Calculated properties

Within r2SCAN, a (010) slab of orthorhombic SiO<sub>2</sub> (Pna2<sub>1</sub>) (10.7 Å slab) is found to have an electron affinity of 3.82 eV. When SiO2 (phase not stated) is measured, the electron affinity is 0.9 eV.

Pb substituting for K in rock-salt KI (1 in every 16 substituted) was studied in PBE+D3(BJ), where its theoretical widest gap near the Fermi level equals 3.312 eV and its theoretical gap between filled and empty levels equals 0.000 eV. Measurements on undoped KI (rocksalt, Fm-3m) find a band gap of 6.2 eV.

Ga substituting for Zn in MgZnO2 (R-3m) (1 in 7) was studied in PBE (remark: doubtful: it includes the strain energy of another functional's geometry), where its substitution energy equals 1.17 eV.

A neutral Ir vacancy in orthorhombic TiIrO<sub>4</sub> (Cmmm) (cell size N<sub>atoms</sub> = 24) was studied in r2SCAN, where its density of states within about 0.4 eV of the Fermi level equals 0.488 states/eV per atom.